DFT results

With DFT-PBEsol, we obtain for CsCl-type CsI in Pm-3m a cell volume per atom of 45.9 Å3/atom. When it is measured, the volume is 47.62 Å³/atom (diffraction).

Calculations on In3Al3As5P in Cm with DFT-PBEsol yield a cell volume per atom of 24.9 Å3/atom.

Calculations on Janus SnSSe in P3m1 with MACE-MPA-0+D3(BJ) (machine-learned potential) yield a cell volume per atom of 24.0 Å3/atom.

Calculations on W2MoSi6 in C222 with DFT-r2SCAN yield a cell volume per atom of 13.3 Å3/atom.

With DFT-PBE, we obtain for Al2As4GaP2Sb3 in Cm, #8 a cell volume per atom of 25.0 Å3/atom.

With DFT-PBEsol, we obtain for SiGe7 in R3 a cell volume per atom of 20.6 Å3/atom.

Calculations on AlInO4Zn in Imma, #74 with DFT (LDA) yield a cell volume per atom of 10.8 Å3/atom.

With DFT (LDA), we obtain for GeO2 in P6_3/mmc, #194 a cell volume per atom of 21.0 Å3/atom. In experiments on GeO2 (P42/mnm), the volume is 9.22 Å³/atom (diffraction).

With PET-MAD-S 1.6 (machine-learned potential), we obtain for C40 Si2Ta in P6_222, #180 a cell volume per atom of 14.2 Å3/atom. As measured, it has a volume of 14.47 Å³/atom (diffraction).

Calculations on thortveitite (O7Sc2Si2) with PET-OMat-S+D3(BJ) (machine-learned potential) yield a cell volume per atom of 11.6 Å3/atom. Measurements on it find a volume of 11.47 Å³/atom (diffraction).

With DFT-PBE, we obtain for B2 CaCd in Pm-3m, #221 a cell volume per atom of 28.5 Å3/atom.

Calculations on C2HfSi in R3m, #160 with DFT-r2SCAN yield a cell volume per atom of 13.1 Å3/atom.

Calculations on α-Ta with SevenNet-0 (machine-learned potential) yield a cell volume per atom of 18.3 Å3/atom. In experiments on it, the volume is 18.06 Å³/atom (diffraction).

With SevenNet-0+D3(BJ) (machine-learned potential), we obtain for O3Rb2Sn2 in R-3m, #166 a cell volume per atom of 23.0 Å3/atom. Experiment gives O3Rb2Sn2 (R-3m) a volume of 23.07 Å³/atom (diffraction).

Calculations on Cr2MoN4W in Fmm2, #42 with PET-OMat-S (machine-learned potential) yield a cell volume per atom of 9.3 Å3/atom.

Calculations on α-quartz O2Si in P3_221, #154 with rigid-ion Morse (force field) yield a cell volume per atom of 12.7 Å3/atom. When it is measured, the volume is 12.62 Å³/atom (diffraction).

With DFT-PBE, we obtain for Sr2ZrSnO6 in Fm-3m a cell volume per atom of 14.2 Å3/atom.

With DFT-PBEsol, we obtain for IrNiSi2 in Pmm2 a cell volume per atom of 12.4 Å3/atom.

Calculations on GaInTe2 in R-3m, #166 with PW91 yield a cell volume per atom of 29.0 Å3/atom.

With rev-vdW-DF2, we obtain for ZrSSe in P-3m1 a cell volume per atom of 24.0 Å3/atom.

Calculations on Al4NiTi in Amm2, #38 with MEAM (force field) yield a cell volume per atom of 15.0 Å3/atom.

With DFT-PBE, we obtain for Ca2AsBr in P3m1 a cell volume per atom of 31.8 Å3/atom.

Calculations on layered perovskite Br9Cs3Sb2 with SevenNet-l3i5 (machine-learned potential) yield a cell volume per atom of 41.0 Å3/atom. In experiments on Br9Cs3Sb2 (P-3m1), the volume is 37.80 Å³/atom (diffraction).

Calculations on wurtzite CdS with MACE-MPA-0 (machine-learned potential) yield a cell volume per atom of 26.3 Å3/atom. When CdS (P63mc) is measured, the volume is 25.12 Å³/atom (diffraction).

With DFT-PBEsol, we obtain for vacancy-ordered double perovskite Cl6Rb2Sn in Fm-3m, #225 a cell volume per atom of 28.6 Å3/atom. Experimentally, Cl6Rb2Sn (Fm-3m) has a volume of 28.94 Å³/atom (diffraction).

Calculations on RhGe in Pnma with DFT-PBE yield a cell volume per atom of 15.5 Å3/atom. Measurements on it find a volume of 15.01 Å³/atom (diffraction).

With MACE-MPA-0 (machine-learned potential), we obtain for tetragonal O3PbTi in P4mm, #99 a cell volume per atom of 14.4 Å3/atom. Measurements on O3PbTi (P4mm) find a volume of 12.68 Å³/atom (298 K, diffraction).

With DFT-PBEsol, we obtain for AlN3Sc2 in P2_1/m, #11 a cell volume per atom of 10.2 Å3/atom.

Calculations on HfO6Pb2Zr in P4/mmm, #123 with MACE-MPA-0 (machine-learned potential) yield a cell volume per atom of 14.6 Å3/atom.

With DFT-PBEsol, we obtain for gamma-NOTa a cell volume per atom of 13.4 Å3/atom. As measured, it has a volume of 13.51 Å³/atom (diffraction).

Calculations on Al2AsN in P-4m2, #115 with PET-OMat-S (machine-learned potential) yield a cell volume per atom of 16.0 Å3/atom.

With rev-vdW-DF2, we obtain for SSe3Ta2 in P3m1, #156 a cell volume per atom of 21.5 Å3/atom.